{"compound": "LiBF4", "space_group": "Cc", "method": "hybrid DFT (HSE06)", "calculated band-gap energy [eV]": 10.41}
{"compound": "CuAuI₄", "space_group": "No. 15", "method": "hybrid DFT (HSE06)", "calculated lowest direct bandgap [eV]": 1.35, "density [g/cm3]": 5.20, "ΔE vs. competing phases [meV per atom]": -1}
{"compound": "BaCrAs", "space_group": "No. 129", "method": "DFT (r2SCAN)", "E_form [eV atom⁻¹]": -0.77}
{"compound": "CaSnN₂", "space_group": "No. 194", "method": "hybrid DFT (HSE06)", "calculated band-gap energy [eV]": 2.67, "experiment": "CaSnN2 (R-3m): band gap 2.3 eV (UV-vis diffuse reflectance)"}
{"compound": "rock-salt manganese monotelluride", "method": "r²SCAN+rVV10", "net magnetization [μB/atom]": 0.00}
{"compound": "LaWC₂", "space_group": "No. 63", "method": "DFT (r2SCAN)", "density [g/cm3]": 8.87, "cohesive energy E_c [eV atom⁻¹]": 6.99, "Fermi-level density of states [per eV per atom]": 0.53}
{"compound": "SrRu2Ge2", "space_group": "I4/mmm", "method": "DFT (r2SCAN)", "mean atomic volume [Å^3/atom]": 19.3}
{"compound": "Li2CaBeN2", "space_group": "R-3m", "method": "DFT (r2SCAN)", "density [g/cm3]": 2.23, "ΔE vs. competing phases [meV per atom]": 45, "cohesive energy E_c [eV atom⁻¹]": 3.95}
{"compound": "Pb₃(PF₆)F₅", "space_group": "No. 1", "method": "r²SCAN+rVV10", "mean atomic volume [Å^3/atom]": 14.0}
{"compound": "BaSrBe₄P₄", "space_group": "No. 65", "method": "DFT (r2SCAN)", "dominant Raman peak position (shifts > 50 cm⁻¹) [1/cm]": 422, "dS/dΩ of the strongest Raman line with ω > 50 cm⁻¹ [10⁻⁹ per cm and steradian]": 4042.9, "total Raman scattering efficiency above 50 cm⁻¹ (excluding LO modes) [10⁻⁹ per cm and steradian]": 8007.5, "area of the dominant Raman line normalised to that of the whole spectrum [%]": 50, "frequency of the highest optical mode at q = 0 neglecting LO–TO splitting [1/cm]": 579}
{"compound": "HfNbGaC", "space_group": "R-3m", "method": "DFT (r2SCAN)", "modulus of elasticity in shear [GPa]": 84.1, "Young's modulus [GPa]": 216}
{"compound": "AgTaO3", "space_group": "Cmcm", "method": "r²SCAN+rVV10", "E_form [eV atom⁻¹]": -2.19}
{"compound": "TiCu₄Be", "space_group": "No. 36", "method": "DFT (r2SCAN)", "bulk modulus B_0 [GPa]": 159}
{"compound": "ScMnCo₂Ge₂", "space_group": "No. 31", "method": "DFT (r2SCAN)", "mean atomic volume [Å^3/atom]": 14.5}
{"compound": "CrNi2B4", "space_group": "Immm", "method": "DFT (r2SCAN)", "net magnetization [μB/atom]": 0.00}
{"compound": "BaNdMn2O6", "space_group": "P4/mmm", "method": "DFT (PBE)", "mean atomic volume [Å^3/atom]": 11.9}